Computed values

CdCa6Sr in P4/mmm, #123 / PBEsol / V/N 37.5 Å³/atom
InAg2Gd2 in P4/mbm, #127 / PBE+U / computed E_g sampled on the k-grid (possibly larger than the full-zone gap, set to 0 when less than 0.1 eV) 0.00 eV
1T-titanium diselenide, at 3 GPa / PBE+D3(BJ) / volume change -5.545 %
orthorhombic perovskite barium titanate, +2% uniaxial strain along [010] / rigid-ion Morse (force field) (remark: doubtful) / strain energy E_s 3.539 meV per atom / stress along the uniaxial loading direction (positive for tension) 4.346 GPa
LaNi2Sn2 in I4/mmm / r²SCAN / V/N 20.8 Å³/atom
Al5Nb3 in Pmmm, #47 / LDA / mean density of states in a window of roughly ±0.2 eV centred on E_F 0.550 states/eV per atom
LaK3I6 in Fm-3m, #225 / PBEsol / enthalpy of formation -1.55 eV/atom
HgSbSe2 in P3m1, #156 / PBE / enthalpy of formation -0.01 eV/atom
Ru5Nb2Ta2Ti in P4/mmm, #123, at 2.5 GPa / PBE / mean density of states in a window of roughly ±0.2 eV centred on E_F 0.913 states/eV per atom
hafnium tetrachloride in P2/c, #13 / PBE+D3(BJ) / static dielectric constant 5.6
ZrGeO4 in P-4m2, at 12 GPa / PBEsol / unit-cell parameter a 3.384 Å / c-axis lattice parameter 5.199 Å / density 6.354 g/cm³ / mean nearest-neighbor separation 1.934 Å / shortest center-to-vertex distance in the Ge coordination polyhedron 1.899 Å / longest center-to-vertex distance in the Ge coordination polyhedron 1.899 Å
CdSnO3 in R32 / PBE / m_e* 0.13 mₑ
Al3TaTi2 in Pmmm, #47, +3% biaxial strain in the (100) plane / PBE / mean density of states in a window of roughly ±0.2 eV centred on E_F 0.695 states/eV per atom / strain energy E_s 24.54 meV per atom / mean biaxial stress (tension positive) 7.217 GPa
SnV5N6 in C2/m, #12 / r²SCAN / mean density of states in a window of roughly ±0.4 eV centred on E_F 0.650 states/eV per atom
aluminum / SevenNet-l3i5 (machine-learned potential) / V/N 16.5 Å³/atom; vs experiment: volume = 16.41 Å³/atom (diffraction)
HfWTi2O8 in Imm2, -2.4% uniaxial strain along [010], other dimensions held / r²SCAN / largest local magnetic moment (spin contribution) 1.153 Bohr magnetons / strain energy E_s 10.01 meV per atom / stress along the uniaxial loading direction (positive for tension) -11.79 GPa
Cd3SeTe2 in Imm2, #44, +2.25% biaxial strain in the (001) plane / PBE / direction-averaged hole mass m_h (harmonic mean) 0.103 mₑ / strain energy E_s 4.157 meV per atom / mean biaxial stress (tension positive) 0.851 GPa
cubic zinc sulfide, +3% biaxial strain in the (001) plane, other dimensions held / GW (G₀W₀@PBE) / computed electronic band gap 2.79 eV; vs experiment: unstrained ZnS (β, F-43m): band gap = 3.6 eV (0 K)
VTi2HfO8 in P-4m2, #115 / PET-OMat-S (machine-learned potential) / lowest q = 0 optical phonon frequency ν_opt (minus sign if imaginary) -70.50 cm^-1
InCu2ScO4 in P-3m1, #164 / HSE06 / computed electronic band gap 2.12 eV
Ge6SSe3Te2 in Pm, #6 / mBJ / direction-averaged hole mass m_h (harmonic mean) 0.059 mₑ
InCuCo in P3m1, #156, +1% biaxial strain in the (0001) plane, other dimensions held / LDA / mean density of states in a window of roughly ±0.2 eV centred on E_F 0.752 states/eV per atom / strain energy E_s 3.093 meV per atom / mean biaxial stress (tension positive) 3.863 GPa
PdPtFe2 in P4/mmm, #123, -2% biaxial strain in the (100) plane / PBE / V/N 13.8 Å³/atom
Ge5Si6C5 in Cm, #8, at 12 GPa / PBE / mean density of states in a window of roughly ±0.4 eV centred on E_F 0.201 states/eV per atom
cuprous oxide in Pn-3m, #224 / HSEsol / computed direct band gap 2.051 eV; vs experiment: band gap = 2.17 eV (cuprite, single crystal, 1.2 K, optical absorption)
PdCd in P-6m2, on the lattice of AgCd / r²SCAN / computed electronic band gap 0.00 eV
Zn2CrTe3 in Imm2, #44, at 3 GPa / PBE / unit-cell parameter a 4.225 Å / lattice constant b 12.91 Å / c-axis lattice parameter 6.181 Å / density 5.572 g/cm³ / mean nearest-neighbor separation 2.625 Å / shortest center-to-vertex distance in the Te coordination polyhedron 2.619 Å
beta-MnO2 in P42/mnm, -1.5% biaxial strain in the (100) plane / PBE / V/N 9.3 Å³/atom; vs experiment: unstrained MnO2 (P42/mnm): volume = 9.26 Å³/atom (diffraction)
BiYNa in I4/mmm, #139, -3% biaxial strain in the (001) plane / PBE / mean density of states in a window of roughly ±0.2 eV centred on E_F 0.505 states/eV per atom / strain energy E_s 19.30 meV per atom / mean biaxial stress (tension positive) -3.527 GPa
LiTaO3 in Cmcm, -3% biaxial strain in the (100) plane / PBEsol / lowest q = 0 optical phonon frequency ν_opt (minus sign if imaginary) 46.10 cm^-1
hexagonal gadolinium oxide, -1% biaxial strain in the (0001) plane / PBEsol / V/N 13.8 Å³/atom; vs experiment: unstrained Gd2O3 (Ia-3): volume = 15.70 Å³/atom (diffraction)
InNiLi2 in F-43m, #216, -2.4% biaxial strain in the (111) plane / r²SCAN / computed electronic band gap 0.00 eV